{"compound": "Rh2AgIn", "space_group": "P4/mmm", "method": "PET-OMat-S (machine-learned potential)", "remark": "without LO-TO splitting", "highest-frequency Γ mode without LO–TO splitting [cm-1]": 186}
{"compound": "Lu3ScS8", "space_group": "P1", "system": "keeping the YLu3S8 lattice", "method": "r²SCAN", "remark": "without LO-TO splitting", "highest-frequency Γ mode without LO–TO splitting [cm-1]": 510}
{"compound": "KNaS", "space_group": "P6_3/mmc", "method": "LDA", "remark": "doubtful: it relaxed to a cell whose proportions differ from the given one's by over 8%; without LO-TO splitting", "highest-frequency Γ mode without LO–TO splitting [cm-1]": 257}
{"compound": "Te3SeO8", "space_group": "C2", "method": "PET-MAD-S 1.6 (machine-learned potential)", "remark": "without LO-TO splitting", "highest-frequency Γ mode without LO–TO splitting [cm-1]": 814}
{"compound": "MoSi2", "space_group": "P4/mmm", "method": "GGA-PBEsol", "remark": "without LO-TO splitting", "highest-frequency Γ mode without LO–TO splitting [cm-1]": 454, "observed": "MoSi2 (I4/mmm): highest zone-centre phonon = 440 cm⁻¹ (Raman scattering)"}
{"compound": "BaS2", "space_group": "Immm", "method": "r²SCAN", "remark": "without LO-TO splitting", "highest-frequency Γ mode without LO–TO splitting [cm-1]": 487, "observed": "BaS2 (C2/c): highest zone-centre phonon = 474 cm⁻¹ (nanostructure, Raman)"}
{"compound": "BaPbWO6", "space_group": "P312", "method": "GGA-PBEsol", "remark": "without LO-TO splitting", "highest-frequency Γ mode without LO–TO splitting [cm-1]": 749}
{"compound": "TiFeNiAl", "space_group": "F-43m", "system": "under biaxial strain of +3% in the (001) plane", "method": "r²SCAN", "remark": "without LO-TO splitting", "highest-frequency Γ mode without LO–TO splitting [cm-1]": 353}
{"compound": "LaMnNbO6", "space_group": "P312", "method": "r²SCAN", "remark": "without LO-TO splitting", "highest-frequency Γ mode without LO–TO splitting [cm-1]": 736}
{"compound": "NaInW2O8", "space_group": "P-3m1", "method": "r²SCAN", "remark": "without LO-TO splitting", "highest-frequency Γ mode without LO–TO splitting [cm-1]": 1014}
{"compound": "PdAlSb", "space_group": "F-43m", "system": "keeping the NiAlSb lattice", "method": "HSE", "remark": "without LO-TO splitting", "highest-frequency Γ mode without LO–TO splitting [cm-1]": 282}
{"compound": "β-cristobalite SiO2", "space_group": "I-42d", "method": "GGA-PBEsol", "remark": "without LO-TO splitting", "highest-frequency Γ mode without LO–TO splitting [cm-1]": 1110, "observed": "SiO2 (P42/mnm): highest zone-centre phonon = 966.2 cm⁻¹ (Raman)"}
{"compound": "BaSiF6", "space_group": "Fm-3m", "system": "under biaxial strain of +1.5% in the (001) plane", "method": "GGA-PBEsol", "remark": "without LO-TO splitting", "highest-frequency Γ mode without LO–TO splitting [cm-1]": 687}
{"compound": "TiVC2", "space_group": "R3m", "method": "GGA-PBEsol", "remark": "without LO-TO splitting", "highest-frequency Γ mode without LO–TO splitting [cm-1]": 704}
{"compound": "In2Ti2O7", "space_group": "C2/m", "method": "CAM-B3LYP+SOC", "remark": "without LO-TO splitting", "highest-frequency Γ mode without LO–TO splitting [cm-1]": 905}
{"compound": "Sn2Ge2S3Se", "space_group": "Cm", "method": "GGA-PBEsol", "remark": "without LO-TO splitting", "highest-frequency Γ mode without LO–TO splitting [cm-1]": 228}